B2CS (R3m)
functional: DFT (PBEsol)
single-crystal elastic constant C13: 87.96 GPa
single-crystal elastic constant C33: 117.4 GPa
single-crystal elastic constant C44: 157.6 GPa

GST124, isolated sheet, +3% biaxial strain in its plane
functional: DFT (PBE)
remark: doubtful
VBM depth below vacuum: 5.34 eV

hexagonal SnZnTi₆ (P6̄m2, no. 187), -0.5% biaxial strain in the (11-20) plane
functional: DFT (PBEsol)
relative change in the (112̄0) interplanar spacing: 0.492 %

Si3GeO8 (C2), +3.38% shear strain between [010] and [001]
functional: PET-OMat-S+D3(BJ) (machine-learned potential)
energy difference ΔE with respect to the unstrained lattice: 2.965 meV atom⁻¹
shear stress: 1.988 GPa

rhombohedral InSbTe₃ (R3m, no. 160)
functional: PBE+D3(BJ)
volume: 30.8 A^3/atom

rhombohedral TaZrC₂ (R3̄m, no. 166)
functional: DFT (PBEsol)
volume: 11.8 A^3/atom

tetragonal perovskite lead titanate
functional: mBJ
calculated minimum direct band gap: 3.690 eV

cubic gold (Fm3̄m, no. 225)
functional: PBE+D3(BJ)
average DOS within approximately ±0.2 eV of the Fermi level: 0.283 states/eV per atom
avg. Fermi velocity v_F: 13.46 10⁵ m/s

VSnS₂Se₂, isolated sheet, on the lattice of SnHfS2Se2
functional: r2SCAN meta-GGA
average DOS within approximately ±0.2 eV of the Fermi level: 0.328 states/eV per atom
spin polarisation of the electronic states near the Fermi level: 69.88 %
maximum spin magnetic moment on a single atom: 1.179 Bohr magnetons

orthorhombic Ti₃Hf₂N₅ (Immm, no. 71), +0.8% biaxial strain in the (001) plane
functional: DFT (PBEsol)
average DOS within approximately ±0.2 eV of the Fermi level: 0.378 states/eV per atom
energy difference ΔE with respect to the unstrained lattice: 2.275 meV atom⁻¹
mean in-plane stress σ_∥ (positive = tensile): 4.407 GPa

PtRuNi2Si4 (Pm)
functional: DFT (PBE)
volume: 13.4 A^3/atom

β-H₂CdO₂
functional: SevenNet-0+D3(BJ) (machine-learned potential)
volume: 10.1 A^3/atom
expt.: H2CdO2 (Cm): volume = 9.85 Å³/atom (diffraction)

tetragonal ThGeSe (I4/mmm, no. 139), +1.2% uniaxial strain along [100]
functional: DFT (PBEsol)
energy difference ΔE with respect to the unstrained lattice: 1.262 meV atom⁻¹
uniaxial stress σ (positive in tension): 1.488 GPa

rhombohedral GeSc₂Te₄ (R3m, no. 160)
functional: PET-OMat-S (machine-learned potential)
remark: doubtful: it includes the strain energy of another functional's geometry
ΔH_f: -0.86 eV per atom

Pt2Ni2SiGe3 (Pm), -1.5% biaxial strain in the (010) plane
functional: r2SCAN meta-GGA
calculated energy gap: 0.00 eV

TiZrO4 (R-3m)
functional: BLYP
calculated minimum direct band gap: 1.912 eV
expt.: TiZrO4 (alloy, Pbcn): band gap = 3.65 eV (diffuse reflectance at room temperature)